First-principles data

Compound  Symmetry  Case  Method  Computed smallest direct gap [eV]  experiment
YOI  P4/nmm  2D sheet, 2-layer-thick film  PBE+D3(BJ)  3.750  -
GaInO<sub>3</sub>  R-3  (10-11) facet, 8.6 Å slab  HSE06@PBE  2.784  bulk GaInO3 (β-Ga2O3 type, C2/m): band gap = 3.3 eV (approximate)
tetradymite-type Bi<sub>2</sub>Se<sub>2</sub>Te  -  2D sheet, 2-layer-thick film  HSE06@PBE  1.161  bulk Bi2Se2Te (alloy, R-3m): band gap = 0.25 eV (ARPES at 10-80 K)
wurtzite ZnTe  P6<sub>3</sub>mc  (10-10) facet, 3.7 Å slab  HSE06@PBE  3.060  ZnTe (P63mc): band gap = 2.3 eV (nanostructure, micro-photoluminescence of single nanowires at room temperature)
NaCl-type BaS  -  (001) facet, 16.1 Å slab  PBE  2.132  bulk BaS (NaCl structure, Fm-3m): smallest direct gap = 3.94 eV (2 K, at X)
Cd3SeTe2  Imm2  (100) surface, 6.8 Å film  PBEsol  1.492  -
GeS  R3m  -  r2SCAN  0.282  GeS (Pnma): smallest direct gap = 1.6 eV (single crystal, room-temperature absorption)
zinc blende InN  -  (110) facet, 14.3 Å slab  PBE  0.302  bulk InN (zincblende, F-43m): band gap = 0.61 eV (direct)
LuYO<sub>3</sub>  P3m1  (11-20) facet, 7.2 Å slab  HSE06@PBE  4.519  -
SiGe  R-3m  (10-10) facet, 3.4 Å thick hydrogen-passivated film  r2SCAN  2.547  -
MoWS<sub>3</sub>Se  Cm  2D sheet, 2-layer-thick film  HSE06@PBE  1.919  -
SnGe<sub>3</sub>S<sub>2</sub>Se<sub>2</sub>  Pm  2D sheet, number of layers: 1  HSE06@PBE  1.845  -